Calculations on NaTlCdTe2 (C2/m) with DFT (r2SCAN) yield a direction-averaged hole mass mh (harmonic mean) of 0.514 m₀, a VRH shear modulus G of 9.59 GPa, an E_VRH of 24.93 GPa, a Poisson's ratio (Hill) of 0.300 and a polycrystalline longitudinal sound velocity of 2.405 km s⁻¹.

With RPA@r²SCAN, we obtain for CsClF6 (R-3m) an enthalpy of formation of -1.06 eV per atom.

Calculations on V8Pd (I4/mmm) (P = 1.5 GPa) with PET-OMAD-S (machine-learned potential) yield a lowest Γ-point phonon frequency excluding acoustic modes (imaginary reported as negative) of 128.6 cm⁻¹.

Experimentally, Bi2Se3 (R-3m) has a formation enthalpy of -139.6 kJ/mol (powder, 298 K, EMF of concentration cells). With r²SCAN+D4, we obtain for Bi2Se3 (P-3m1) an enthalpy of formation of -0.44 eV per atom.

Calculations on ZrSnS4 (P2/m) with rVV10 yield a volume per atom of 23.5 Å3/atom.

With DFT-PBEsol, we obtain for ordered In0.8Ga0.2N (I-4) a bulk elastic modulus of 144 GPa.

Calculations on MnPtCu2 (I4/mmm) with DFT (r2SCAN) yield a lattice parameter along the a axis of 3.740 angstrom, a c of 7.574 angstrom, a density of 11.82 g/cm³ and an average nearest-neighbour interatomic distance of 2.644 angstrom.

Calculations on ilmenite-type zinc metatitanate (R-3) (under biaxial strain of -1.2% in the (0001) plane) with DFT-PBEsol yield a total energy per atom referenced to zero strain of 3.794 meV atom⁻¹ and an avg. in-plane stress (+ = tension) of -5.003 GPa.

Measurements on ZnBr2 (I41/acd) find a formation enthalpy of -328.7 kJ/mol, or -1.136 eV/atom (298 K). With r²SCAN+rVV10, we obtain for zinc dibromide (P-3m1) an enthalpy of formation of -1.18 eV per atom.

With BEEF-vdW, we obtain for ordered SnSb1.5As1.5 (Fmm2) a volume per atom of 28.5 Å3/atom.

Calculations on La3RhAl3Ge2 (P-62m) with WC yield a computed bandgap energy of 0.00 eV.

Calculations on TiAuZnGa (Pmmm) with r²SCAN+SOC yield an enthalpy of formation of -0.39 eV per atom.

With DFT (r2SCAN), we obtain for PbNi2Sn2O7 (I4/mmm) (at the lattice parameters of BaNi2Sn2O7) a largest on-site spin moment of 1.691 μB.

Calculations on HfMoC2 (R3m) with r²SCAN+SOC yield a volume per atom of 11.4 Å3/atom.

Calculations on Rh2Pt (Immm) with DFT-PBEsol yield a volume per atom of 14.0 Å3/atom.

With LAK, we obtain for InZrAg (P63/mmc) a volume per atom of 21.9 Å3/atom.

Calculations on Rb2AuI (R-3m) with DFT-PBEsol yield a volume per atom of 44.7 Å3/atom.

Calculations on zinc silicon nitride (R-3m) (P = 6 GPa) with DFT-PBEsol yield a volume per atom of 8.4 Å3/atom.

Calculations on ScPt2Ag (P4/mmm) with DFT-PBEsol yield an enthalpy of formation of -0.73 eV per atom.

With hybrid DFT (HSE06), we obtain for ZrNbAl4 (F-43m) (under biaxial strain of +1% in the (001) plane) a density of states within about 0.2 eV of the Fermi energy of 0.354 states/eV per atom, a total energy per atom referenced to zero strain of 3.077 meV atom⁻¹ and an avg. in-plane stress (+ = tension) of 2.958 GPa.

With DFT (r2SCAN), we obtain for Zr2AlC (R-3m) a density of states within about 0.2 eV of the Fermi energy of 0.301 states/eV per atom and a Fermi-surface average of vF of 5.282 10⁵ m/s.

Measurements on unstrained V3Pt (Pm-3n) find a volume of 13.95 Å³/atom (diffraction). Calculations on A15 V3Pt (under biaxial strain of +2.4% in the (001) plane) with MS-PBEl yield a volume per atom of 14.1 Å3/atom.

Calculations on Hf3TiRh4Bi4 (P-43m) with EV93 yield a direction-averaged hole mass mh (harmonic mean) of 0.360 m₀.

Calculations on Ti3AuN (Pm-3m) ((001) plane strained biaxially by +3%, remaining dimensions unchanged) with DFT (r2SCAN) yield a lowest Γ-point phonon frequency excluding acoustic modes (imaginary reported as negative) of 113.4 cm⁻¹.